1. rock-salt KCl (space group Fm-3m, cubic): PBE calculated smallest direct gap 5.047 eV [measured: band gap 8.5 eV (rock-salt, approximate)]
2. Li8GeO6 (space group R-3), +0.8% biaxial strain in the (0001) plane: HSE06 calculated smallest direct gap 5.932 eV
3. intermetallic LiBaBi (space group P-6m2, hexagonal): PBE0 calculated smallest direct gap 1.481 eV
4. tantalum oxide (Ta$_2$O$_5$) (space group Cmmm, orthorhombic), -3% uniaxial deformation along [100]: HSE06@PBE calculated smallest direct gap 4.647 eV [measured: unstrained Ta2O5 (Amm2): band gap 4.0 eV (powder, diffuse reflectance)]
5. strontium hafnium tin oxide (Sr$_2$HfSnO$_6$) (space group I4/m, tetragonal): revPBE calculated smallest direct gap 4.381 eV
6. MgZn$_3$Se$_2$Te$_2$ (space group P3m1, trigonal), using the MgCd$_3$Se$_2$Te$_2$ cell parameters: LDA calculated smallest direct gap 0.207 eV
7. AlBN2 (space group P-6m2), at 4 GPa: GW (G0W0 from PBEsol) calculated smallest direct gap 3.415 eV
8. hexagonal GeSb4Te7 (space group P-3m1), +2.4% biaxial strain in the (0001) plane: HSE06@PBE (remark: doubtful: the step to a band edge, which was taken from another method's bands, may not hold here) calculated smallest direct gap 0.203 eV
9. α-MgH$_2$ (space group P4$_2$/mnm, tetragonal): GLLB-SC calculated smallest direct gap 8.068 eV
10. cubic perovskite CsCaF$_3$ (space group Pm-3m, cubic), applied [110]–[001] shear of +2.25%: PBE calculated smallest direct gap 7.259 eV
11. Li$_2$GeO$_3$ (space group Cmc2$_1$, orthorhombic), -0.5% equibiaxial strain in (010): HSE06@PBE calculated smallest direct gap 5.427 eV [measured: unstrained Li2GeO3 (Cmc21): optical gap 6.0 eV]
12. zinc tin sulfide (ZnSnS$_2$) (space group P-6m2, hexagonal): HSE06@PBE calculated smallest direct gap 1.356 eV
13. cadmium tin oxide (CdSn$_3$O$_4$) (space group Cm, monoclinic): rev-vdW-DF2 calculated smallest direct gap 0.980 eV
14. Pb2HgSe3 (space group P-3m1): PBE0@PBE calculated smallest direct gap 1.412 eV
15. HfSiO$_4$ (space group I4$_1$/a, tetragonal), using the HfGeO$_4$ cell parameters: HSE06@PBE calculated smallest direct gap 6.786 eV
16. SnSSe, sheet, +0.75% uniaxial strain in its plane, at right angles to a shortest lattice vector: PBE calculated smallest direct gap 0.936 eV
17. magnesium zinc oxide (Mg$_2$Zn$_5$O$_7$) (space group Cm, monoclinic), under biaxial strain of +2.4% in the (001) plane, other dimensions fixed: PBEsol calculated smallest direct gap 1.133 eV
18. bismuth selenide (Bi$_2$Se$_3$), sheet: HSE06@PBE calculated smallest direct gap 1.759 eV
19. gallium aluminum nitride (GaAlN$_2$) (space group P3m1, trigonal), +2.4% equibiaxial strain in (0001): revPBE+D3(BJ) calculated smallest direct gap 2.626 eV
20. InGa$_3$Se$_3$S (space group P3m1, trigonal): LDA+SOC calculated smallest direct gap 0.472 eV
21. Al$_2$TaNbN$_4$O$_2$ (space group P1, triclinic): HSE03 calculated smallest direct gap 3.819 eV
22. barium strontium molybdenum oxide (Ba$_3$SrMo$_4$O$_{16}$) (space group P1, triclinic), +0.75% equibiaxial strain in (010): r2SCAN calculated smallest direct gap 4.396 eV
23. InGaTe2 (space group I222): RPBE calculated smallest direct gap 0.308 eV
24. sodium tantalum niobium sulfide (Na$_2$TaNbS$_6$) (space group R3, rhombohedral): HSE06@PBE calculated smallest direct gap 2.030 eV